G0W0+BSE predicts that CdTiSi2O7 (space group C2) (on the lattice of CdZrSi2O7) has a binding energy E_bind of the lowest momentum-direct exciton of 1.000 eV, a lowest bright exciton energy of 4.241 eV, an absorption edge at α = 10 μm⁻¹ of 4.446 eV, a reflectance (589 nm) of 10.99 % and an index of refraction n for 589 nm light of 1.992.

GGA-PBEsol gives ScAlNa2Te4 (space group P2/m) a mass per unit volume of 4.744 g/cc, an average distance from each atom to its closest neighbor of 2.928 angstrom, a unit-cell edge length a of 7.228 angstrom, a b of 4.071 angstrom, a c-axis length of 7.829 angstrom and a ∠(a, c) of the conventional cell of 107.3 deg.

BLYP gives Fe2S3 (space group P21/m) (remark: doubtful: it includes the strain energy of another functional's geometry) an energy per atom referenced to the C2/m structure of -52.30 meV per atom.

GGA-PBEsol predicts that Ag2MnWO6 (space group R3) has a ΔH_f of -1.41 eV per atom.

sX-LDA gives C5H7Cl2N5 (space group Pnma) a calculated E_g of 3.64 eV.

PBEsol+DMFT gives PdCo3Te8 (space group C2/m) a largest long-lived d-shell local moment in the paramagnetic state of 0.060 μB, a max. d-shell μ_inst of 1.335 μB and a quasiparticle mass enhancement of 1.115.

GGA-PBEsol gives D03-ordered AlFe3 a calculated E_g of 0.00 eV. In the lab, it shows a band gap of 0 eV (metallic, no gap).

SevenNet-0 (machine-learned potential) predicts that SnZnCu2O4 (space group P1) has a compression modulus of 119 GPa.

GGA-PBEsol predicts that Li2HCl (space group R-3m) ((0001) biaxial strain, ε = +3%) has a mean atomic volume of 13.4 Å³ per atom.

GW (G₀W₀@r²SCAN) gives Au2SrBaO8 (space group P1) a calculated E_g of 2.09 eV.

PET-OMat-S (machine-learned potential) predicts that SrGaTaO5 (space group C2/c) (-0.75% uniaxial strain along [010]) has a mean atomic volume of 14.1 Å³ per atom.

r²SCAN predicts that TiCo4Rh3 (space group Pmm2) (cell parameters taken from Rh3Co4Ni) (remark: doubtful) has a net magnetic moment μ of 0.87 μB/atom.

sX-LDA predicts that Ag3PO4 (space group P-43n) (uniaxial [001] strain of +0.8%) has an absorption edge at α = 10 μm⁻¹ of 4.947 eV, a reflectance (589 nm) of 10.19 %, an index of refraction n for 589 nm light of 1.937, an imaginary refractive index (589 nm) of 0.022, an index of refraction n for 193 nm light of 2.328 and an imaginary refractive index (193 nm) of 0.487. Measurements on unstrained Ag3PO4 (P-43n) find a refractive index of 1.975 (powder, at 589 nm, grain immersion in index oils).

vdW-DF2 gives ZnHg4SeTe4 (space group I-4m2) a calculated E_g of 0.00 eV.

r²SCAN predicts that La2FeIr4Si3 (space group P-4m2) (remark: not the ground state) has a transverse elastic wave velocity in the polycrystal of 2.502 km s⁻¹ and a Debye characteristic temperature from elastic data of 320.6 K.

HSE06 gives Ba2Ca2Cd2AsPBi2 (space group Cm) a calculated minimum direct band gap of 0.827 eV.